DFT results

DFT-PBEsol gives intermetallic WIrNi4 in F-43m, No. 216 an average volume per atom of 11.5 Å³ per atom.
In experiments on Hf (P63/mmc), the work function is 3.53 eV (thermionic). DFT (LDA) predicts that the (0001) surface plane of hcp Hf (12.5 Å thick film) has a WF of 4.61 eV.
r²SCAN+rVV10 gives the (110) surface plane of intermetallic V2Al3 in P4_132, No. 213 (9.4 Å thick film) a near-Fermi-level density of states (DOS, window half-width ≈ 0.2 eV) of 0.679 states/eV per atom.
DFT-r2SCAN gives a neutral lanthanum interstitial in ordered LaAu2In0.5Ga1.5 in P-4m2, No. 115 (30-atom cell, μi = μi(pure element)) a ΔEf of 2.09 eV.
DFT-r2SCAN gives the (110) surface of TiVO4 in C2221 (4.6 Å film) a net magnetic moment μ of 0.17 Bohr magnetons per atom.
When undoped Hg1 Rb1 Sb1 Se3 (P21/c) is measured, the optical gap is 1.7 eV (roughly, at an unstated temperature, by diffuse reflectance). DFT-HSE06 gives gold incorporated on the mercury sublattice in Hg1 Rb1 Sb1 Se3 in P2_1/c, No. 14 (1 in every 4 substituted) a calculated maximum bandgap in the neighbourhood of the Fermi energy of 1.874 eV and a calculated electronic gap between occupied and empty levels of 0.000 eV.
When undoped Ge1 S2 (amorphous, glass) is measured, the optical gap is 3.2 eV (approximate). rev-vdW-DF2 predicts that magnesium incorporated on the germanium sublattice in Ge1 S2 in P4_2/nmc, No. 137 (1 in every 8 substituted) has a calculated maximum bandgap in the neighbourhood of the Fermi energy of 0.965 eV and a calculated electronic gap between occupied and empty levels of 0.000 eV.
TASK predicts that a neutral aluminum-on-arsenic antisite (next to 1 Al, 1 As and 2 In) in ordered In0.5Al0.5As in Amm2, No. 38 (48 atoms/cell) has a near-Fermi-level density of states (DOS, window half-width ≈ 0.4 eV) of 0.232 states/eV per atom.